Calculated properties

Calculations on neutral V_In in CuAu-I ordered In0.5Ga0.5As in P-4m2 (32-atom simulation cell, with respect to the elemental phases) with MACE-MPA-0 (machine-learned potential) yield a formation energy E_f of 1.8 eV.
Calculations on a (11-20) slab of trigonal Hg2MgSTe2 in P3m1 (film 8.9 angstroms in thickness) with PBEsol+D3(BJ) (remark: doubtful: it includes the strain energy of another functional's geometry) yield a surface formation energy of 0.5 J m-2.
With DFT (PBEsol), we obtain for neutral V_Nb (site 2 of 2) in hexagonal ordered Ta0.25Nb0.75N in P-6m2 (supercell size: 32 atoms) a mean density of states in a window of roughly ±0.4 eV centred on E_F of 0.257 states/eV per atom.
With DFT (PBEsol), we obtain for a (010) slab of monoclinic HgCd5Se3Te3 in Cm (film 20.0 angstroms in thickness) a surface formation energy of 0.3 J m-2.
With DFT (PBEsol), we obtain for Br_O (site 6 of 6) in trigonal ordered Mg0.5Zn0.5O in P3m1 (1 in every 18 substituted) a computed largest gap near E_F of 1.192 eV and a computed HOMO-LUMO gap of 0.000 eV. Experimentally, Mg0.5Zn0.5O (alloy) has a band gap of 4.5 eV (film).
With r2SCAN meta-GGA, we obtain for the (10-10) surface of Cd6S3TeSe2 in P31m (19.5 Å film) a conduction band minimum below the vacuum level of 4.5 eV.
With r²SCAN+D3(BJ), we obtain for Sn3GeS8 in P2/m an effective mass of electrons of 0.57 m_0.
Calculations on orthorhombic Ni3FeB2 in Fmm2 with DFT-LDA (remark: not the ground state) yield a magnetic moment of 0.4 μ_B/atom.
With DFT (PBEsol), we obtain for a sheet of NaOH an E_vac − E_VBM of 5.0 eV.
With BLYP, we obtain for Sb_Ge in cubic Ni2GeO4 in Fd-3m (1 in every 4 substituted) (remark: doubtful: it includes the strain energy of another functional's geometry) a substitution energy of 1.8 eV.
Calculations on monoclinic Nb3TaAsP3 in Cm with DFT (PBE) (remark: without LO-TO splitting) yield a maximum zone-center phonon frequency (no LO-TO splitting) of 388 cm⁻¹.
With DFT (PBE), we obtain for a (001) slab of monoclinic Cu3Ni2 in C2/m (film 4.0 angstroms in thickness) a mean nearest-neighbor separation of 2.440 angstrom, an extent of the slab's atomic coordinates along the surface normal of 2.901 angstrom and a min. internuclear distance of 2.437 angstrom.
With rev-vdW-DF2, we obtain for a sheet of graphite (C) in P63/mmc (layer count 2) (remark: doubtful) a WF of 4.5 eV. Measurements on C (graphene, P63/mmc) find a work function of 4.5 eV (monolayer, UPS).
With DFT (PBE), we obtain for hexagonal LiIO3 in P63 a volume of 14 Å^3/atom. When it is measured, the volume is 13.44 Å³/atom (diffraction).
With vdW-DF-C09, we obtain for a sheet of rhombohedral GeBiSbTe4 in R3m (layer count 2) (remark: doubtful) an E_vac − E_VBM of 4.8 eV.
Calculations on a (110) slab of monoclinic MoW6 in C2/m (film 8.7 angstroms in thickness) with r²SCAN+SOC yield a WF of 4.6 eV.
With AM05, we obtain for monoclinic Cd2Y2RbKAs4 in Cm a hole effective mass (harmonic mean over directions) of 0.386 m_0.
Calculations on neutral V_In in rhombohedral GaInPAs in R3m (supercell size: 28 atoms) with DFT (PBEsol) (remark: doubtful: the moment doesn't fit the electron count, so bands are partly filled on this k-mesh) yield a net spin magnetisation per cell of 0.590 μB and a maximum local spin moment of 0.072 μB.
With WC, we obtain for Ge_Al in tetragonal ordered In0.5Al0.5P in P-4m2 (1 in every 8 substituted) (remark: doubtful) a net spin magnetisation per cell of 0.176 μB and a maximum local spin moment of 0.032 μB.
With r2SCAN meta-GGA, we obtain for rhombohedral Sc2BiTiO6 in R3 a magnetic moment of 0.1 μ_B/atom.
With DFT (PBE), we obtain for a (110) slab of cubic Ga2RuLi in Fm-3m (film 10.7 angstroms in thickness) a mean density of states in a window of roughly ±0.2 eV centred on E_F of 0.466 states/eV per atom.
Calculations on a (100) slab of monoclinic Hf3C2N in C2/m (film 6.8 angstroms in thickness) with PET-MAD-S 1.6 (machine-learned potential) yield a surface formation energy of 1.7 J m-2.
With DFT-LDA, we obtain for neutral V_Zn in Zn2SiO4 phase II (supercell size: 28 atoms) a maximum local spin moment of 0.193 μB.
Calculations on Ag substituting for Pd in CaPdBr6 in R-3 (1 in 4) with DFT (PBE) yield a net spin magnetisation per cell of 1.002 μB and a maximum local spin moment of 0.216 μB.
With revPBE, we obtain for the (110) surface of zinc-blende GaP in F-43m (3.9 Å film) an E_vac − E_VBM of 5.6 eV. Measurements on the (110) surface of GaP (F-43m) find an ionisation energy of 6.01 eV ((110) face).
With MACE-MPA-0 (machine-learned potential), we obtain for monoclinic AlInB4N6 in Cm (remark: doubtful: the cell and its end members may not have kept one structure) an InAl5N6–InB5N6 mixing energy (Cm endmembers as reference) of 225.1 meV atom⁻¹.
Calculations on the (110) surface of ZrCoBi in F-43m (11.0 Å film) with SCAN yield a conduction band minimum below the vacuum level of 3.9 eV.
With SevenNet-0 (machine-learned potential), we obtain for monoclinic ZnCdMgO3 in Cm a volume of 14 Å^3/atom.
With DFT (PBE), we obtain for neutral V_Al in rhombohedral CuAl in R-3m (32-atom host supercell, Al-rich regime) a formation energy E_f of 1.1 eV.
With rVV10, we obtain for monoclinic ordered Mo0.5W0.5Te2 in C2/m a mean interlayer distance of 7.115 angstrom.
Calculations on a (100) slab of tetragonal LiCsTeO4 in I-4 (film 15.1 angstroms in thickness) with HSE06@PBE yield a conduction band minimum below the vacuum level of 3.7 eV.
Calculations on a (001) slab of monoclinic CuAgF4 in P21/c (film 5.7 angstroms in thickness) with DFT-LDA yield an E_vac − E_VBM of 7.5 eV.